NaZn2GaO4 [No. 121], under biaxial strain of -1% in the (110) plane by HSE12 -> theoretical Eg (direct) 3.866 eV
Pb4Se2STe [Cm], -1% uniaxial strain along [001] by r2SCAN meta-GGA -> theoretical Eg (direct) 0.792 eV
fluorite CaF2, +3% (110) biaxial strain, out-of-plane dimension fixed by HSE06 hybrid DFT -> theoretical Eg (direct) 9.223 eV [observed: unstrained CaF2 (Fm-3m): smallest direct gap 12.1 eV (far-UV reflectance)]
HRhS2 [No. 31], under biaxial strain of +2% in the (010) plane by BEEF-vdW -> theoretical Eg (direct) 0.482 eV
BaGaBO3F2 [No. 176], at the lattice parameters of BaAlBO3F2 by HSE06 hybrid DFT -> theoretical Eg (direct) 7.719 eV
In3GaP3As [No. 25], at the lattice parameters of In3GaP3Sb by HSE06 hybrid DFT -> theoretical Eg (direct) 0.841 eV
Ga2AlP2As [No. 156], under biaxial strain of +1.2% in the (0001) plane by HSE06 hybrid DFT -> theoretical Eg (direct) 2.181 eV
AlTaO4 [No. 65] by r2SCAN meta-GGA -> theoretical Eg (direct) 2.407 eV
Li2Nb2Se3O [P3m1] by HSE06 hybrid DFT -> theoretical Eg (direct) 1.647 eV
In2Al5As5P2 [No. 160] by AM05 -> theoretical Eg (direct) 1.046 eV
Ga2S3 [R-3c] by GW (G₀W₀@r2SCAN) -> theoretical Eg (direct) 1.895 eV [observed: Ga2S3 (Cc): band gap 3.2 eV]
Na2YScS4 [No. 164] by GW (G₀W₀@r2SCAN) -> theoretical Eg (direct) 4.254 eV
K2ZnPbO4 [No. 10] by evGW@r2SCAN -> theoretical Eg (direct) 3.316 eV
SrAg2Se2 [No. 139] by HSE06 hybrid DFT -> theoretical Eg (direct) 1.335 eV, relative energy E_rel (reference: P-3m1 structure) 93.68 meV/atom
NaLa2TaO6 [P21/c], -2.4% biaxial strain in the (010) plane by HSE06 hybrid DFT -> theoretical Eg (direct) 5.828 eV, strain energy 8.739 meV/atom, mean in-plane normal stress in the tension-positive convention -4.364 GPa
ZrSe2 [R-3m], +1.5% biaxial strain in the (0001) plane, other dimensions held by optB88-vdW -> theoretical Eg (direct) 1.084 eV [observed: unstrained ZrSe2 (P-3m1): smallest direct gap 1.61 eV]
Pb2Cd2S3Te [No. 6], uniaxial ε_[010] = +4.5%, ε⊥ = 0 by HSE06 hybrid DFT -> theoretical Eg (direct) 2.144 eV, strain energy 9.772 meV/atom, σ (uniaxial, tension positive) 2.233 GPa
full-Heusler TaFe2Al [Fm-3m], +0.8% biaxial strain in the (110) plane by HSE12s -> theoretical Eg (direct) 1.749 eV
BeZn3Se4 [No. 6] by r2SCAN meta-GGA -> theoretical Eg (direct) 2.390 eV
CuC2N3 [No. 63] by GW (G₀W₀@r2SCAN) -> theoretical Eg (direct) 3.433 eV
KLaTi2O6 [No. 44] by evGW0@r2SCAN -> theoretical Eg (direct) 3.994 eV
RbCsS [No. 216] by DFT-LDA -> theoretical Eg (direct) 2.563 eV
Ga3As2Sb [No. 157] by r2SCAN0 -> theoretical Eg (direct) 1.343 eV
Tl2PdHgCl6 [No. 12] by PBEsol0 -> theoretical Eg (direct) 3.602 eV
MgBi2Te4 [No. 166] by DD-r2SCANH -> theoretical Eg (direct) 1.249 eV
ZnGa2GeN4 [No. 121], under biaxial strain of +4.5% in the (001) plane by GGA-PBEsol -> theoretical Eg (direct) 1.258 eV [observed: unstrained ZnGa2GeN4 (alloy, P63mc): band gap 3.02 eV]
MgSe [P42/mnm], +0.8% biaxial strain in the (100) plane by HSE06 hybrid DFT -> theoretical Eg (direct) 3.609 eV [observed: unstrained MgSe (zinc blende, F-43m): band gap 4.05 eV (300 K)]
SrSnF6 [No. 225] by HSE06 hybrid DFT -> theoretical Eg (direct) 8.040 eV
Rb3TaSeTe3 [No. 160] by HSE06 hybrid DFT -> theoretical Eg (direct) 2.182 eV
ScAl3O6 [P-6m2] by rSCAN -> theoretical Eg (direct) 3.697 eV
Pb2TeI2 [R-3m] by PBE0+SOC -> theoretical Eg (direct) 1.737 eV
HgMg3Te4 [Amm2] by CAM-B3LYP -> theoretical Eg (direct) 4.244 eV